CoNiSe2 (space group R-3m) by r2SCAN meta-GGA => E_form -0.04 eV per atom
AgSr2P (space group R-3m) by TM => E_form -0.56 eV per atom
Sc2Sr3O6 (space group I4/mmm) by WC (remark: doubtful: it includes the strain energy of another functional's geometry) => E_form -3.35 eV per atom
SnAgPd2 (space group Fm-3m) by RPA@r2SCAN => E_form -0.46 eV per atom
In4NAs2Sb (space group R3m) by HSE06 hybrid DFT => E_form 0.02 eV per atom
SrIn2SnO6 (space group R-3) by DFT-LDA => E_form -2.19 eV per atom
lanthanum disilicide (space group P6_3mc) by DFT (PBEsol) => E_form -0.52 eV per atom [experiment: LaSi2 (I41/amd): formation enthalpy -44.4 kcal/mol (298 K)]
CuIr2Zr (space group P4/mmm) by HSE06 hybrid DFT => E_form -0.62 eV per atom
K2CsAs (space group Fm-3m) by HSE06 hybrid DFT (remark: doubtful: it includes the strain energy of another functional's geometry) => E_form -0.32 eV per atom
GaIn5AsPSb4 (space group Cm) by HSE06 hybrid DFT => E_form -0.24 eV per atom
AlCuNi2 (space group P4/mmm) by RPA@r2SCAN => E_form -0.35 eV per atom [experiment: AlCuNi2 (alloy, Pm-3m): formation enthalpy -155.6 kJ/mol (high-temperature direct reaction calorimetry)]
Sn9C (space group R3m) by SevenNet-l3i5 (machine-learned potential) => E_form 0.33 eV per atom
Sb4GaNAs4 (space group I-4) by SG4 => E_form 0.23 eV per atom
CuAuTiHf (space group P4mm) by mBEEF => E_form -0.40 eV per atom
Ga3P2Sb (space group Cm) by DFT (PBEsol) => E_form -0.25 eV per atom
alpha-NaFeO2-type HfSrN2 by r2SCAN meta-GGA => E_form -1.60 eV per atom
PbSrO2 (space group Pmc2_1) by HSE06 hybrid DFT (remark: doubtful: it includes the strain energy of another functional's geometry) => E_form -1.86 eV per atom
ordered Cd0.25Hg0.5Mg0.25Te (space group I-4) by HSE06 hybrid DFT => E_form -0.54 eV per atom
ordered SrAl1.5Ga0.5S2Se2 (space group Pm) by PET-OMat-S (machine-learned potential) => E_form -1.30 eV per atom
TiZn6O8 (space group Fm-3m) by MS0 => E_form -1.70 eV per atom
NiAsTe (space group Pmn2_1) by r2SCAN meta-GGA => E_form -0.20 eV per atom
ordered K2S0.5Te0.5 (space group R-3m) by r2SCAN meta-GGA => E_form -1.22 eV per atom
CdCaO2 (space group P3_121) by SCAN+rVV10 => E_form -2.13 eV per atom
Zn6CdPd2 (space group P-62m) by vdW-DF3-opt2 => E_form -0.19 eV per atom
VNb2Si2 (space group P4/mbm) by vdW-DF-cx (remark: doubtful: it includes the strain energy of another functional's geometry) => E_form -0.62 eV per atom
GaZnTi6 (space group Pm-3) by rVV10 => E_form -0.20 eV per atom
SnSrS3 (space group C2/m) by SevenNet-l3i5 (machine-learned potential) => E_form -0.99 eV per atom
Cd2Pb3SeTe4 (space group R-3m) by DFT (PBEsol) => E_form -0.36 eV per atom
Cu5AgSi (space group P4/mmm) by HSE06 hybrid DFT => E_form 0.08 eV per atom
AlB3SbAs3 (space group Pm) by DFT (PBEsol) => E_form 0.10 eV per atom
Ag5ScF8 (space group C2/m) by DFT-LDA (remark: doubtful: it includes the strain energy of another functional's geometry) => E_form -1.81 eV per atom
CuNa2KO2 (space group I4/mmm) by r2SCAN meta-GGA => E_form -1.23 eV per atom